First-principles data

| Formula | Space group | System | observed | Method | Remark | E$_{f}$ [eV per atom] |
|---|---|---|---|---|---|---|
| Zn$_{2}$HgSn intermetallic | Cm | - | - | MACE-MPA-0 (machine-learned potential) | - | 0.12 |
| orthorhombic Ba2SiO4 | Pnma | - | formation enthalpy = -2284.9 kJ/mol (298 K) | DFT (PBEsol) | - | -3.08 |
| SbTaAs2F2 | P-6m2 | - | - | PBE+D3(BJ) | - | -0.76 |
| Pb4SnS5 | Immm | - | - | DFT-LDA | - | -0.60 |
| AuAsSn$_{2}$O$_{6}$ | Pmm2 | - | - | DFT (PBE) | - | -0.94 |
| zirconium titanium nitride (ZrTi$_{4}$N$_{5}$) | R$\bar{3}$m | - | - | DFT (PBEsol) | - | -1.90 |
| NaMgF3 | Pm-3m | - | NaMgF3 (Pnma): formation enthalpy = -1716 kJ/mol (298 K) | r2SCAN meta-GGA | doubtful: it includes the strain energy of another functional's geometry | -3.50 |
| Sn2SSe | Amm2 | - | - | revPBE | doubtful: it includes the strain energy of another functional's geometry | -0.40 |
| WAg intermetallic | Pmma | - | - | rSCAN | doubtful: it includes the strain energy of another functional's geometry | 0.71 |
| Si$_{2}$SbAsTe$_{5}$ | P3m1 | - | - | rev-vdW-DF2 | - | 0.04 |
| hafnium boride (HfB$_{12}$) | Fm$\bar{3}$m | - | - | DFT (PBEsol) | - | -0.20 |
| Hf3ZrS8 | P2/m | - | - | DFT-LDA | doubtful: it includes the strain energy of another functional's geometry | -1.69 |
| Pd$_{3}$RuGe$_{2}$Si$_{2}$ | Pm | - | - | AM05 | - | -0.54 |
| magnesium zinc oxide (MgZn$_{3}$O$_{4}$) | Amm2 | - | - | MACE-MPA-0 (machine-learned potential) | - | -1.84 |
| BaCoGe2O6 | C2/c | - | - | PBE+U | - | -2.25 |
| Sn$_{2}$GeC | P3m1 | - | - | DFT (PBE) | doubtful: it includes the strain energy of another functional's geometry | 0.66 |
| strontium hafnium zirconium oxide (Sr$_{2}$HfZrO$_{6}$) | Amm2 | - | - | DFT (PBE) | - | -3.33 |
| CsEuI3 | P63/mmc | - | - | PBE+U | - | -1.85 |
| gold copper aluminum oxide (AuCuAl$_{2}$O$_{4}$) | P$\bar{6}$m2 | - | - | DFT (PBE) | - | -1.95 |
| In2GaSe4 | P3m1 | - | - | PBE+D3(BJ) | - | -0.44 |
| HfMoSi$_{2}$C$_{4}$ | P3m1 | - | - | DFT (PBE) | - | 0.06 |
| HoTb2Ni7B2 | P63/mmc | - | - | DFT (PBE) | - | -0.51 |
| Ni3Au4 | Cm | spins ferromagnetic | - | DFT-LDA | doubtful: it includes the strain energy of another functional's geometry | 0.11 |
| TiWCP | P$\bar{6}$m2 | - | - | PET-MAD-S 1.6 (machine-learned potential) | - | -0.70 |